At the SevenNet-0 (machine-learned potential) level, a two-dimensional crystal of FeS (in the FeSe lattice) (remark: without LO-TO splitting) shows a top optical phonon of 383 cm⁻¹.
According to EAM (force field), W3Mo2 in C2/m (-2% biaxial strain in the (010) plane) has a volume of 15.5 Å³ per atom.
According to PBE, 15R-ZnS in No. 160 (-1.2% uniaxial deformation along [11-20]) has a mean electron mass of 0.17 electron masses. As measured, unstrained ZnS (phase not stated) has an electron mass of 0.27 m_e (300 K, zincblende and wurtzite not distinguished).
According to PBE, Mn₃Pd₂₀P₆ in No. 225 has a lattice constant a of 12.07 Å. Experiment gives Mn3Pd20P6 (Fm-3m) a = 11.956 Å.
According to LDA, cubic Laves phase LaAl₂ has a bulk modulus of 73 GPa. In the lab, it shows a bulk modulus of 69 GPa.
At the LDA level, VTi₃O₈ in No. 21 shows a net moment of 0.08 μB per atom.
According to r2SCAN, Pb₂ZrTiO₆ in No. 107 (remark: doubtful: it includes the strain energy of another functional's geometry) has an energy of formation of -2.61 eV per atom.
At the CHGNet 0.3.0 (machine-learned potential) level, WTiO₄ in No. 65 (remark: doubtful: it relaxed to a cell whose proportions differ from the given one's by over 8%; without LO-TO splitting) shows a top optical phonon of 517 cm⁻¹.
According to PBE, Mn₃Ni₉Ga₄ in No. 123 (ε_biax = +1.6% in the (001) plane) has a volume of 12.1 Å³ per atom.
At the PBEsol level, InBSb₂ in No. 115 shows an elastic constant C33 of 107.2 GPa, an elastic constant C44 of 36.54 GPa, a Poisson's ratio (Hill average) of 0.305, a Vickers hardness (empirical estimate) of 4.224 GPa, a longitudinal speed of sound in a polycrystal of 4.065 km/s and a transverse speed of sound in a polycrystal of 2.154 km/s.
At the vdW-DF-cx level, Pd₂CdAl₃ in No. 42 shows a theoretical band gap of 0.00 eV.
At the PBEsol level, Ir3Co5 in Fmm2 (-1.2% biaxial strain in the (100) plane) shows a density of states within about 0.2 eV of the Fermi level of 1.134 states/eV per atom, a spin polarisation near the Fermi level of -5.62 %, a largest spin moment on one atom of 1.536 μB, an energy relative to the unstrained cell of 5.983 meV/atom and a mean in-plane stress, positive in tension of -6.625 GPa.
At the PBE level, CuZn2AlSe4 in I-42m shows a volume of 23.0 Å³ per atom.
At the rev-vdW-DF2 level, WMoS₂Te₂ in No. 187 shows a bulk modulus of 51 GPa.
According to non-SCC DFTB (tight binding), C in No. 227 (remark: without LO-TO splitting) has a top optical phonon of 1365 cm⁻¹. Measurements on it find a highest zone-centre phonon of 1332 cm⁻¹ (diamond, single crystal, T2g, Raman).
At the PET-MAD-S 1.6 (machine-learned potential) level, Ga₃AlN₂P₂ in No. 8 shows a volume of 15.5 Å³ per atom.
At the vdW-DF-cx level, WMoN₂ in No. 187 (P-6m2 ordering, 12% unlike pairs) shows a density of states within about 0.4 eV of the Fermi level of 0.462 states/eV per atom.
At the PBEsol level, Cs₂NaAuCl₆ in No. 139 (ε_biax = +2.4% in the (110) plane) shows a mean electron mass of 1.99 electron masses.
According to PBE+D3(BJ), Bi₂TeSe in No. 156 has a theoretical band gap of 0.00 eV.
At the LDA level, Ta₂O₅ in No. 12 (ε_biax = -1% in the (001) plane) (remark: doubtful) shows a hole mass (harmonic mean over directions) of 1.056 m_e.
At the LAK level, Hf₃CN₂ in No. 71 (in the Nb₃CN₂ lattice) shows a theoretical band gap of 0.00 eV.
According to PBEsol, Li₃Mg₅ in No. 156 (in the Li₃Ag₅ lattice) has a density of states within about 0.2 eV of the Fermi level of 0.353 states/eV per atom.
According to LDA, bcc Ta has a volume of 17.1 Å³ per atom. When it is measured, the volume is 18.01 Å³/atom (diffraction).
According to PET-OMat-S (machine-learned potential), TaNi6Ge3Si3 in P-6m2 (remark: without LO-TO splitting) has a top optical phonon of 404 cm⁻¹.